Simulation summary

| Formula | Symmetry | Case | measured | Functional | Atomic volume [A^3/atom] |
|---|---|---|---|---|---|
| La(OH)3·5H2O | Cm | - | - | r2SCAN+rVV10 | 9 |
| Al4Ga2Ti3Zn | Cmmm | - | - | r²SCAN | 15 |
| AgAuBr3Cl | Cc | - | - | r2SCAN+rVV10 | 27 |
| Au3K3Sb2 | R-3m | - | volume 29.83 Å³/atom (diffraction) | r²SCAN | 31 |
| AlO6Pb2Sb | R3 | - | - | r2SCAN+rVV10 | 16 |
| GeHgSe4Tl2 | I-42m | - | - | r²SCAN | 28 |
| Fe6Li5P6 | Cmm2 | - | - | r²SCAN | 15 |
| NaFe2OF5 | Pmc21 | - | - | r2SCAN+U | 12 |
| hexagonal LiZnSb | P63mc | - | - | r²SCAN | 20 |
| CsNdTe2 | P63/mmc | - | CsNdTe2 (R-3m): volume 40.78 Å³/atom (diffraction) | PBE | 42 |
| Mg2STe | P41212 | - | - | PBE | 29 |
| ClCu | P-43m | - | ClCu (P63mc): volume 21.25 Å³/atom (diffraction) | r2SCAN+rVV10 | 18 |
| BaPbZn | P63/mmc | - | volume 32.34 Å³/atom (diffraction) | r²SCAN | 33 |
| TiCoAuAl | F-43m | - | - | r²SCAN | 15 |
| Hf3Pt4 | R-3 | - | - | r²SCAN | 18 |
| I8Na6Pd | I4/mmm | no spin | - | r2SCAN+rVV10 | 33 |